Computed values

crystal	symmetry	case	theory	calculated band gap [eV]	lab value
TaGeSi	Fdd2	-	r2SCAN	0.00	TaGeSi (phase not stated): band gap 0 eV (metallic, no gap)
3C-SiC	F-43m	-	HSE06	2.26	band gap 2.3 eV (β, sphalerite, 298 K)
low cristobalite (silicon dioxide)	-	applied [110]–[001] shear of +2.25%	HSE06@PBE	7.39	unstrained SiO2 (amorphous, fused silica): band gap 8.9 eV
Mo₄SeTe₇	#156	-	LDA (VWN)	0.45	-
Hf2ZrVTe8	P-3m1	-	LDA	0.00	-
WNbO4	P-421m	-	r2SCAN	0.00	-
GeSi₇	#8	initialized in the P1 phase	PBEsol	0.44	-
ScAlN₂	#123	at a pressure of 6 GPa	PBE	0.67	-
Ga₃PAs₂	#44	-	PBE0@PBE	2.37	-
CdZnF₄	#141	-	PBE	2.92	-
Hf₂Rh₃Zn₃	#99	under biaxial strain of +0.5% in the (001) plane	PBE	0.00	-
Co₄GeSi₃	#146	at a pressure of 12 GPa	PBE+SOC	0.00	-
GeBiGa₃Te₇	#156	with the lattice vectors of GeBiSb₃Te₇	HSE06	0.00	-
PbSnO3	Pm-3m	at 5 GPa	GW (G0W0@PBEsol)	3.59	PbSnO3 (Fd-3m) at ambient pressure: band gap 2.8 eV (powder, UV-vis diffuse reflectance)
TaSbO₅	#51	-	HSE06@PBE	1.71	-
MnCoPdNi	Pmm2	+1% biaxial strain in the (010) plane	PBEsol	0.00	-
Mg₂Br₃I	#156	at a pressure of 1 GPa	LDA	2.76	-
PbCaSn₂O₆	#121	-	PBE	1.43	-
BaLaCo2O6	P4/mmm	+2% biaxial strain in the (001) plane	PBEsol	0.00	-
MgIn2HfO6	P-3m1	-	LDA	1.41	-
orthorhombic silicon disulfide	#72	-0.75% axial strain in the [010] direction	PBE+D3	2.52	-
Mg2AsI	P3m1	-1.5% biaxial strain in the (10-10) plane	LDA	1.50	-
CdZnP₂S₆	#5	under biaxial strain of -2% in the (001) plane	HSE06@PBE	3.24	-
Al2PSb	P-4m2	+2.4% uniaxial strain along [100]	GW (G0W0@PBE)	1.09	-